Task: estimate the PBE0 result for rhombohedral GaInO$_{3}$ (space group R3c, No. 161) (+0.8% biaxial strain in the (0001) plane).
Answer: theoretical energy band gap 3.99 eV
Experiment gives unstrained GaInO3 (β-Ga2O3 type, C2/m) a band gap of 3.3 eV (approximate).

Task: estimate the PBE0@PBE result for monoclinic ordered Ge$_{0.25}$Si$_{0.75}$O$_{2}$ (space group C2, No. 5).
Answer: theoretical energy band gap 7.52 eV

Q: What does rev-vdW-DF2 give for monoclinic ordered Sn$_{0.25}$Ge$_{0.75}$S$_{0.5}$Se$_{0.5}$ (space group Pm, No. 6) (+1.6% biaxial strain in the (001) plane, other dimensions held)?
A: The theoretical smallest direct gap is 1.036 eV.

Task: estimate the PBE+D3(BJ) result for tetragonal TiCaO$_{2}$I$_{2}$ (space group P4mm, No. 99) (at 2 GPa).
Answer: electronic density of states near the Fermi level (within about 0.2 eV) 0.132 states/eV per atom

Task: estimate the AM05 result for PtPdGe2 (space group Pmn21) (+1% uniaxial strain along [100]).
Answer: electronic density of states near the Fermi level (within about 0.2 eV) 0.284 states/eV per atom

Q: What does PBE give for rhombohedral AgPS$_{2}$ (space group R$\bar{3}$, No. 148)?
A: The hole effective mass m$_{h}$* harmonically averaged over directions is 2.093 m₀.

Q: What does GFN1-xTB (tight binding) give for 3C-GeC?
A: The theoretical energy band gap is 3.02 eV.

Q: What does PW91 give for SnGeSi6 (space group R3m)?
A: The bulk modulus K is 75 GPa.

Q: What does PBEsol give for Y2InGaO6 (space group R3)?
A: The enthalpy of formation is -2.64 eV atom⁻¹.

Q: What does PET-OMAD-S (machine-learned potential) give for monoclinic AuInS$_{3}$ (space group C2/c, No. 15)?
A: The mean atomic volume is 21.3 Å³/atom.

Task: estimate the PBEsol result for VAl3O6 (space group R3).
Answer: enthalpy of formation -2.84 eV atom⁻¹

Task: estimate the PBEsol result for tetragonal TaHfC$_{2}$ (space group P4/mmm, No. 123).
Answer: enthalpy of formation -0.87 eV atom⁻¹

Q: What does rSCAN give for tetragonal CdPbCs$_{2}$Cl$_{6}$ (space group P4/mmm, No. 123)?
A: The theoretical energy band gap is 1.50 eV.

Q: What does PET-OMat-S (machine-learned potential) give for Sn3C2Ge (space group P3m1) (at 2 GPa)?
A: The mean atomic volume is 19.8 Å³/atom.

Q: What does PBE give for orthorhombic Zn$_{5}$CdO$_{6}$ (space group Pmm2, No. 25)?
A: The hole effective mass m$_{h}$* harmonically averaged over directions is 0.237 m₀.

Q: What does rev-vdW-DF2 give for trigonal ordered SnS$_{1.5}$Se$_{0.5}$ (space group P3m1, No. 156)?
A: The theoretical smallest direct gap is 1.036 eV.

Task: estimate the SevenNet-l3i5 (machine-learned potential) result for hexagonal InV$_{2}$C (space group P6$_{3}$/mmc, No. 194) (+3% biaxial strain in the (0001) plane).
Answer: strain energy per atom 16.52 meV atom⁻¹ and average in-plane stress (σ$_{xx}$ + σ$_{yy}$)/2 (tensile > 0) 6.259 GPa

Task: estimate the PBEsol result for trigonal AlBN$_{2}$ (space group P3m1, No. 156) (-0.8% biaxial strain in the (0001) plane).
Answer: mean atomic volume 8.1 Å³/atom

Task: estimate the PBEsol result for antiperovskite GaMn$_{3}$C.
Answer: electronic density of states near the Fermi level (within about 0.2 eV) 0.744 states/eV per atom, spin polarisation near the Fermi level -38.90 % and largest atomic spin magnetic moment 1.349 μB
In experiments on GaMn3C (Pm-3m), the ordered moment is 1.8 μB (cubic, for Mn, 4.2 K).

Task: estimate the PET-OMAD-S (machine-learned potential) result for Nb2TiRe (space group P2/m).
Answer: frequency of the lowest Γ-point optical mode (negative values denote imaginary frequencies) 142.1 cm^-1

Task: estimate the PBE result for tetragonal TiMgO$_{3}$ (space group P4mm, No. 99).
Answer: enthalpy of formation -2.74 eV atom⁻¹
When TiMgO3 (R-3) is measured, the formation enthalpy is -1570 kJ/mol (298 K, Kubaschewski's thermochemical tables).

Q: What does PBEsol give for orthorhombic ordered In$_{0.5}$Ga$_{0.5}$As$_{0.5}$Sb$_{0.5}$ (space group Pmm2, No. 25) (on the lattice of InGaPSb)?
A: The mean nearest-neighbor separation is 2.532 Å and the average distance from the As site to its 4 nearest neighbors is 2.534 Å.

Task: estimate the PBE result for tetragonal Nb$_{2}$CrN$_{3}$ (space group I4/mmm, No. 139) (remark: not the ground state).
Answer: electronic density of states near the Fermi level (within about 0.2 eV) 0.475 states/eV per atom, spin polarisation near the Fermi level 23.00 % and largest atomic spin magnetic moment 2.687 μB

Q: What does PBE0@PBE give for trigonal ordered AlSe$_{0.5}$S$_{0.5}$ (space group P$\bar{3}$m1, No. 164) (on the lattice of Ga2SeS)?
A: The theoretical energy band gap is 2.40 eV.